We ran WC on Al$_{3}$AsSb$_{2}$ [P3m1] and found that its calculated band gap is 0.37 eV.

We ran hybrid DFT (HSE06) on O$_{6}$Ru$_{2}$Sr [P$\bar{3}$1m] (-4.5% biaxial strain in (0001), no Poisson relaxation) and found that its calculated band gap is 0.23 eV. As measured, unstrained O6Ru2Sr (P-31m) has a band gap of 0.4 eV (single crystal, 10 K, Ru L3 RIXS).

When Cd$_{2}$MgS$_{3}$ [P$\bar{3}$m1] ((0001)-plane biaxial strain: +1.5%) is calculated with DFT (PBEsol), the calculated band gap is 0.83 eV.

We ran DD-r2SCANH on KLuS$_{2}$ [R$\bar{3}$m] (using the KInS$_{2}$ cell parameters) and found that its calculated band gap is 3.82 eV. As measured, KLuS2 (R-3m) has an optical gap of 4.03 eV (at room temperature, by photoluminescence excitation, on Eu-doped single-crystalline platelets).